Within DFT-r2SCAN, La$_{2}$Ni$_{2}$Al in Cmmm is found to have an ε$_{1}$ at 633 nm of -3.1 and an imaginary dielectric function ε$_{2}$(633 nm) of 22.

In experiments on KNO3 (Pnma), the formation enthalpy is -493 kJ/mol (298 K). Within DFT-r2SCAN, KNO$_{3}$ phase IV in Pnma is found to have a ΔH$_{f}$ of -1.06 eV per atom.

Li$_{3}$V$_{2}$F$_{8}$ in P2$_{1}$/c was studied in r²SCAN+U, where its V 3d projected DOS at the Fermi level (states/eV per V atom) equals 1.83 and its F 2p projected DOS at the Fermi level (states/eV per F atom) equals 0.051.

Within r²SCAN+rVV10, Mn$_{2}$NbTe$_{3}$ in P2$_{1}$/m is found to have a b-axis electron effective mass of 0.52 m_e and a m$_{e}$* along c of 4.6 m_e.

SrPt$_{5}$P$_{2}$ in Immm was studied in DFT-r2SCAN, where its bare Drude plasma energy equals 3.20 eV, its minimum unscreened ħω_p over polarizations equals 2.86 eV, its position of the lowest plasmon resonance equals 16.30 eV, its solar absorptance α$_{s}$ (opaque) equals 47 %, its luminous transmittance T$_{lum}$ for a 10 nm thin film equals 33 % and its energy width ΔE of the hyperbolic window equals 0.00 eV.

Within DFT-r2SCAN, Y$_{12}$Co$_{5}$Bi in Immm is found to have a DOS at the Fermi level (SOC included) of 0.53 per eV per atom.

AuOF in R$\bar{3}$ was studied in r²SCAN with spin–orbit coupling, where its valence-band spin splitting equals 0.00 meV, its spin-splitting parameter α of the valence band equals 0.00 eV Å, its spin-orbit-induced spin splitting in the conduction band equals 0.00 meV and its CB spin-splitting coefficient α equals 0.00 eV Å.

Within DFT-r2SCAN, Fe$_{5}$GaAl$_{4}$ in P4/mmm is found to have a modulus of rigidity (G) of 81.4 GPa, a Young's modulus E of 205 GPa, a ν of 0.26, a calculated density of 5.93 g/cm³, a bulk modulus under hydrostatic loading of 141 GPa and an A$_{U}$ of 1.9.

In experiments on TaSe2 (P63/mmc), the plasma energy is 0.746 eV (single crystal, along c, polarised reflectivity). 6R-TaSe$_{2}$ was studied in r²SCAN+rVV10, where its plasma frequency equals 3.28 eV, its RMS Fermi velocity equals 4.28 ×10⁵ m/s, its bulk resistivity × electron mean free path equals 20.8 ×10⁻¹⁶ Ω m², its min. plasma freq. equals 1.11 eV, its maximum Drude plasma frequency equals 3.94 eV and its ρ × λ (best axis) equals 14.5 ×10⁻¹⁶ Ω m².

Within r²SCAN+U, CaEuFeNbO$_{6}$ in F$\bar{4}$3m is found to have an ε$_{2}$^inter(3 eV) of 0.15 and an ε$_{2}$^inter(5 eV) of 5.0.

Within DFT-r2SCAN, BaNi$_{2}$As$_{4}$ in I4/mmm is found to have a number of 5p electrons per barium atom in filled states of 6.0, a Ba 5p-band center vs. E$_{F}$ (occupied states) of -14.02 eV, a number of 3d electrons per nickel atom in filled states of 8.9, a Ni 3d-band center vs. E$_{F}$ (occupied states) of -2.21 eV, a number of 4s electrons per arsenic atom in filled states of 1.7 and an As 4s-band center vs. E$_{F}$ (occupied states) of -11.62 eV.

Within DFT-r2SCAN, Mn$_{2}$Hg$_{5}$ in P4/mbm is found to have an ε$_{2}$^inter(0.5 eV) of 113, an ε$_{2}$^inter(0.75 eV) of 60, an ε$_{2}$^inter(1 eV) of 50, an ε$_{2}$^inter(1.25 eV) of 43, an ε$_{2}$^inter(1.5 eV) of 34 and an ε$_{2}$^inter(2 eV) of 27.